Computed values

tetragonal Al₂AsSb in P-4m2, no. 115, [001] axis strained uniaxially by -1.2% by GW (G₀W₀@PBE) → calculated smallest valence-to-conduction band gap at the same k-point 1.290 eV
rock-salt sodium fluoride in Fm-3m, no. 225 by GW (G₀W₀@PBEsol) → calculated smallest valence-to-conduction band gap at the same k-point 10.65 eV [experimental value: band gap 11.5 eV]
trigonal AlSrSiH in P3m1, no. 156 by DFT (LDA) → calculated smallest valence-to-conduction band gap at the same k-point 1.315 eV
β-strontium cyanamide, (0001) plane strained biaxially by -1.6% by HSE06@PBE → calculated smallest valence-to-conduction band gap at the same k-point 5.529 eV
PbF2 in Fm-3m, at 5 GPa by GW (G₀W₀@PBEsol) → calculated smallest valence-to-conduction band gap at the same k-point 6.583 eV [experimental value: PbF2 (cubic, Fm-3m) at ambient pressure: band gap 5.0 eV]
MgZnSe2 in P3m1 by HSE06@PBE → calculated smallest valence-to-conduction band gap at the same k-point 2.642 eV
tetragonal B₂AsSb in P-4m2, no. 115 by GW (G₀W₀@PBE) → calculated smallest valence-to-conduction band gap at the same k-point 1.361 eV
wurtzite boron phosphide in P6₃mc, no. 186, 8 GPa by GFN1-xTB (tight binding) → calculated smallest valence-to-conduction band gap at the same k-point 2.595 eV [experimental value: BP (F-43m): smallest direct gap 4.25 eV (film, photo- and electroreflectance)]